Computed values

Ga2Ru2BaB (P4/mmm) / r²SCAN / average volume per atom 18.1 Å3/atom
MgSbH (P2/m) / r²SCAN / average volume per atom 17.9 Å3/atom
Al3CrV4 (Pmmn) / r²SCAN / average volume per atom 14.3 Å3/atom
C3H5F6FeN4O3P (P-1) / r2SCAN+rVV10 / average volume per atom 11.5 Å3/atom [expt.: volume 12.55 Å³/atom (173 K, diffraction)]
Tl3PaV2Se6 (C2/m) / r2SCAN+rVV10 / average volume per atom 25.2 Å3/atom
OsCuYb2O6 (C2/m) / r²SCAN / average volume per atom 11.9 Å3/atom
RuIrZn (I4mm) / r²SCAN / average volume per atom 13.9 Å3/atom
ZrPuCuS4 (Imma) / r²SCAN / average volume per atom 22.2 Å3/atom
InAu4Pd4 (I4/mmm) / r²SCAN / average volume per atom 16.5 Å3/atom
CuNa2KF8 (P-1) / r²SCAN / average volume per atom 13.1 Å3/atom
CoNaSeS (R3m) / r²SCAN / average volume per atom 17.6 Å3/atom
Ti2Ge (P4/nmm) / r²SCAN / average volume per atom 16.4 Å3/atom
Sr2NiZnN (P4/mmm) / r²SCAN / average volume per atom 21.1 Å3/atom
CrTe5 (P2/m) / r2SCAN+rVV10 / average volume per atom 29.2 Å3/atom
Al5CuRh4 (P4/mmm) / r²SCAN / average volume per atom 13.2 Å3/atom
PdNi3Zr2HfAs4 (Pm) / r²SCAN / average volume per atom 16.5 Å3/atom
Np2Rb5F12 (P-1) / r2SCAN+U / average volume per atom 20.1 Å3/atom
AgTlTe3 (C2/c) / r2SCAN+rVV10 / average volume per atom 31.9 Å3/atom
Sr3Ba2As3 (P63/mcm) / r2SCAN+rVV10 / average volume per atom 34.0 Å3/atom
BiAgSr2S4 (P2/m) / r2SCAN+rVV10 / average volume per atom 24.6 Å3/atom
BiMgInCl6 (P-31c) / r2SCAN+rVV10 / average volume per atom 29.6 Å3/atom
Sillén-type BiBaO2Br (Cmcm) / r²SCAN / average volume per atom 23.4 Å3/atom
Nb3CoTe6 (P6322) / r²SCAN / average volume per atom 24.6 Å3/atom
Cu4In (I4/m) / r²SCAN / average volume per atom 13.4 Å3/atom